r2SCAN meta-GGA predicts that the (11-20) surface of RhS2Te (R-3m, #166) (film 5.3 angstroms in thickness) has a mean distance to the closest neighbouring atom of 2.377 Å, an extent of the slab's atomic coordinates along the surface normal of 3.470 Å and a minimum nearest-neighbour distance of 2.245 Å.
HSE06 hybrid DFT predicts that the (10-10) surface of PdPt2Zn3Zr3 (P-62m, #189) (film 18.6 angstroms in thickness) has a N(E) within ~0.2 eV of EF of 0.500 states/eV per atom.
DFT (PBEsol) gives the point defect Pt_Ti in C11b PdTi2 (1 of 18 replaced) a substitutional energy of -0.36 eV.
PET-OMat-S (machine-learned potential) gives the (110) surface of Nb6Ru7Ta (C2/m, #12) (film 8.5 angstroms in thickness) a surface energy γ of 2.41 J m⁻².
DFT-LDA gives the (100) surface of Cl4CsCu2Tl (I222, #23) (film 18.4 angstroms in thickness) (remark: doubtful: it includes the strain energy of another functional's geometry) a surface energy γ of 0.20 J m⁻².
DFT (PBEsol) gives CuNiSr2 (R3m, #160) a bulk modulus B0 of 27 GPa.
r2SCAN+D3(BJ) predicts that vanadium trichloride (P-31m, #162) has an E_form of -1.66 eV per atom. In the lab, VCl3 (R-3) shows a formation enthalpy of -580.7 kJ/mol (298 K).
r2SCAN meta-GGA gives the neutral point defect V_Y in IrRuSi2Y (I-4m2, #119) (supercell size: 25 atoms, reference: pure elements) an energy of formation of 4.98 eV.
DFT (PBEsol) predicts that the point defect P_N in baddeleyite-type NOTa (12.5% P doping) has a theoretical widest gap in the density of states around EF of 1.225 eV and a theoretical occupied-unoccupied gap of 1.225 eV. Experiment gives undoped NOTa (P21/c) an optical gap of 2.4 eV (at an unstated temperature, by diffuse reflectance).
r2SCAN meta-GGA predicts that BBaSe4Y (P21/m, #11) has a unit-cell edge length a of 6.472 Å, a lattice parameter b of 6.723 Å and a c lattice constant of 8.622 Å.
rVV10 gives the (111) surface of Ba2OsH6 (Fm-3m) (13.8 Å film) an EA of 1.29 eV.
HSE06 hybrid DFT gives the (001) surface of Nb5Se4 (I4/m, #87) (film 5.1 angstroms in thickness) a theoretical electronic band gap of 0.00 eV. In the lab, bulk Nb5Se4 (I4/m) shows a band gap of 0 eV (a metal, no gap).
DFT (PBEsol) predicts that HfN2Zr3 (Amm2, #38) has a N(E) within ~0.4 eV of EF of 0.501 states/eV per atom.
HSE06 hybrid DFT predicts that the (010) surface of MgBeSe2 (Cm) (7.7 Å film) has a theoretical Eg^dir of 4.012 eV.
r2SCAN+D3(BJ) gives the point defect Sc_Zr (next to 6 S) in S3Se2TeZr3 (P3m1, #156) (1 of 12 replaced) a substitutional energy of 0.17 eV.
MACE-MPA-0 (machine-learned potential) predicts that C2NTi6 (P42/mnm, #136) has an E_form of -0.91 eV per atom.
r2SCAN+D3(BJ) gives the point defect Br_S (site 3 of 4) in HfS2Se2Zr (P3m1, #156) (1 of 12 replaced) a unit-cell edge length a of 3.708 Å, a c lattice constant of 24.29 Å, a mean dopant–neighbour distance over the 3 closest atoms of 2.839 Å and an atomic volume change ΔΩ/Ω0 of 0.678 %.
GFN1-xTB (tight binding) predicts that GeN8Si4Sn (Pm, #6) has a volume per atom of 11.9 A^3/atom.
MACE-MPA-0 (machine-learned potential) gives the (001) surface of Fe4Sn6Y (I-42m, #121) (film 14.1 angstroms in thickness) a surface energy γ of 0.83 J m⁻².
r2SCAN meta-GGA gives barium incorporated on the thorium sublattice in Th<sub>2</sub>Al<sub>2</sub>C<sub>3</sub> (Pnnm) (1 in every 8 substituted) a unit-cell edge length a of 5.459 Å, a lattice parameter b of 11.74 Å, a c lattice constant of 3.534 Å, a mean dopant–neighbour distance over the 6 closest atoms of 2.866 Å and an atomic volume change ΔΩ/Ω0 of 2.365 %.
DFT (PBEsol) gives Ni4PtU (R3m, #160) a volume per atom of 13.5 A^3/atom.
LAK gives the (001) surface of IrSiTe (P21/c, #14) (film 5.8 angstroms in thickness) (remark: doubtful) a workfunction of 4.70 eV.
PET-MAD-S 1.6 (machine-learned potential) predicts that the (100) surface of Au7Ca3Pd2 (C2/m, #12) (film 4.5 angstroms in thickness) has a surface energy γ of 0.92 J m⁻².
HSEsol predicts that the (11-20) surface of Ag3Cu (P-6m2, #187) (film 8.4 angstroms in thickness) (remark: doubtful: it includes the strain energy of another functional's geometry) has a surface energy γ of 1.11 J m⁻².
r2SCAN+D3(BJ) predicts that a neutral Ga vacancy (site 3 of 3) in Ga6AlAs7 (Imm2) (28-atom cell, from the pure elements) (remark: doubtful: it includes the strain energy of another functional's geometry) has an energy of formation of 3.97 eV.
HSE06 hybrid DFT gives CaAgSb (Pnma) a volume per atom of 25.2 A^3/atom. Measurements on it find a volume of 24.75 Å³/atom (diffraction).
HSE12s gives the neutral point defect V_Ta (site 2 of 2) in PbS6Ta3 (P63/mcm, #193) (40-site supercell) a N(E) within ~0.4 eV of EF of 0.268 states/eV per atom.
HSE06 hybrid DFT predicts that Li2MnO6Te (C2, #5) has an E_form of -1.58 eV per atom.
r2SCAN+SOC gives the (100) surface of C2La3Si2 (I4/mmm, #139) (film 9.5 angstroms in thickness) a N(E) within ~0.2 eV of EF of 0.726 states/eV per atom.
evGW@r2SCAN gives the point defect Se_S (site 2 of 3) in orthorhombic lanthanum disulphide (1 of 32 replaced) a theoretical widest gap in the density of states around EF of 1.475 eV and a theoretical occupied-unoccupied gap of 1.475 eV.
HISS predicts that Ag4La5Sn (P4/mmm, #123) has a theoretical electronic band gap of 0.00 eV.
HSE12s predicts that Au3Cu (Pmmn, #59) has a theoretical electronic band gap of 0.00 eV. Experiment gives Au3Cu (ordered L1_2, Pm-3m) a band gap of 0 eV (metallic, no gap).